Computed values

Formula	Symmetry	System	Theory	Atomic volume [A^3/atom]	experiment
RuGe2	P4/mmm	-	OFR2	16.0	-
Zr3Ti3CoSeS	P-6	-	r2SCAN+rVV10	16.6	-
tetragonal CaTiO3 perovskite	-	uniaxial strain ∥ [110]: +1.5%	SOGGA11	11.7	unstrained CaTiO3 (I4/mcm): volume = 11.76 Å³/atom (298 K, diffraction)
Ni8In	I4/mmm	FM spin arrangement	r²SCAN	11.5	-